First-principles data

strontium azide [No. 70] by HSE06 → calculated electronic band gap 5.0 eV
InGa7O12 [No. 2] by DD-r2SCANH with spin-orbit coupling → calculated electronic band gap 5.2 eV
K2GeBr4Cl2 [I4/mmm] by r2SCAN+rVV10 → ΔEf -1.4 eV per atom
Lu8Y7MoO18(O2)7 [Cm] by HSE06 → calculated electronic band gap 2.3 eV
trirutile V2WO6 by r2SCAN → elongation of the equilibrium crystal habit 1.52, Wulff shape flatness 1, relative area of the most exposed facet family in the Wulff construction 61 %, weighted surface energy of the Wulff shape 1.05 J/m2, E_f of a 5 nm nanoparticle -2.446 eV per atom
Lu2MnS4 [Fd-3m] by r2SCAN → volume 23 Å^3/atom [experiment: volume 23.26 Å³/atom (diffraction)]
CoNiGa2 [P4/mmm], (102) surface by RPBE → E_ads(H) from RPBE -0.16 eV
DyPdCd2(0 0 1) slab [No. 63] by r2SCAN → E_vac − EF 3.8 eV
YRhSn(30-32) slab [No. 189] by r2SCAN → surface formation energy 1.2 J/m2
Ti3Tc2Al(0 0 1) slab [No. 123] by RPBE → ΔE_OH* (RPBE) -1.55 eV, E_ads(Cl) from RPBE -2.14 eV, difference in adsorption energy (Cl minus OH) calculated with the RPBE functional -0.598 eV
Mg2ZnO3 [No. 164] by HSEsol → calculated min. direct gap 5.20 eV, theoretical density 4.86 g/cm3
Ag2MgSiSe4(0 1 0) slab [No. 7] by r2SCAN → VBM depth below vacuum 5.9 eV
bismuth sulfide [No. 62] by HSE06+D3 → calculated electronic band gap 1.9 eV [experiment: band gap 1.3 eV (direct)]
YIG (YIG), (1 0 0) facet by r2SCAN+U (remark: may be polar) → surface formation energy 1.8 J/m2
Sc4GeS3 [No. 139] by r2SCAN → net magnetization 0.0 μB/atom
MnGaGe(0 0 1) slab [No. 129] by r2SCAN → surface formation energy 1.1 J/m2
ScPtCu2 [I4/mmm], (112) surface by r2SCAN → surface formation energy 1.6 J/m2
Fe2Co2In [No. 166] by r2SCAN → compression modulus 153 GPa
CaZn7Sn8As16 [I-4], (112) surface by r2SCAN → surface formation energy 0.7 J/m2
NdMnIrSi2 [No. 129] by r2SCAN (remark: 4f moments left out) → largest atom-resolved magnetic moment 3.71 Bohr magnetons, volume magnetization μ0M 0.00 T, magnitude of the spin polarization at the Fermi level 0.00 %, E(lowest non-FM order) − E(FM) -82 meV per magnetic atom
NbMn2Ni9(1 0 0) slab [No. 123] by r2SCAN → surface formation energy 2.5 J/m2
indium(I) selenide [No. 164] by r2SCAN+rVV10 → theoretical density 6.41 g/cm3, energy relative to competing phases 49 meV atom⁻¹, cohesive energy 3.05 eV per atom, D(EF) 0.29 per eV per atom [experiment: In2Se (phase not stated): density 6.17 g/cm³]
Al2CS [Pna21] by r2SCAN → compression modulus 120 GPa
Ge4Se9 [No. 29], indium-for-germanium substitution (In_Ge) by the study of a defect (r2SCAN+rVV10, against HSE06's band edges) → energy of formation of the defect with the Fermi energy at the gap centre, in the growth limit that favours it 0.49 eV
Ag2CuSbS4 [I-4] by HSE06 → ΔEf -0.2 eV per atom
MgPt5 [No. 65], compare: elements by LDA → calculated LDA band gap 0.00 eV
RaBe(AsO4)F [No. 9] by r2SCAN+rVV10 → net magnetization 0.0 μB/atom
Zr5TiN6(1 1 1) slab [No. 12] by the study of adsorption in the RPA (on RPBE's orbitals and structures) → ΔE_RPA(top − best non-top site) for CO 0.35 eV
BaAg2SnS4 [No. 23], gap: HSE06, wavelength: 589, thickness: 500 by r2SCAN → calculated Kane energy at the minimum direct band gap 0.08 eV
BiScO3 [C2/c], (111) surface by r2SCAN → VBM depth below vacuum 5.5 eV
Pb2HgO2(SO4) [P-1] by r2SCAN → volume 17 Å^3/atom
HgCd4Te5 [R3m] by r2SCAN → theoretical density 6.07 g/cm3, energy relative to competing phases 1 meV atom⁻¹, cohesive energy 2.10 eV per atom